DFT results

1. WNbSi2 [Pmc21]: LAK (remark: doubtful: it includes the strain energy of another functional's geometry) formation enthalpy -0.18 eV per atom
2. SnGeSi14 [Amm2]: SevenNet-0 (machine-learned potential) formation enthalpy 0.02 eV per atom
3. Rb$_{2}$TiCl$_{6}$ [Fm$\bar{3}$m, No. 225], on the lattice of Rb2ZrCl6: DFT (PBE) nearest-neighbor distance averaged over all atoms 2.665 Å, avg. NN distance at the Ti site (6 neighbors) 2.367 Å
4. baddeleyite-type TiO2 [P21/c], at 16 GPa: DFT-LDA calculated energy band gap 2.11 eV; vs observed: TiO2 (anatase, I41/amd) at ambient pressure: band gap 3.2 eV (bulk value)
5. InGaPSb [R3m], -1.5% biaxial strain in the (0001) plane: PET-OMAD-S (machine-learned potential) lowest optical phonon frequency at Γ (imaginary shown as negative) 32.84 cm-1
6. GaAs: DFT (PBE) (remark: without LO-TO splitting) highest phonon wavenumber at q = 0 (without LO–TO splitting) 252 cm-1; vs observed: highest zone-centre phonon 268.2 cm⁻¹ (far-infrared ellipsometry)
7. RuPdGe$_{2}$ [P2$_{1}$, No. 4]: DFT (PBE) formation enthalpy -0.31 eV per atom
8. AlTaO4 [Cmc21]: DFT-LDA calculated energy band gap 3.27 eV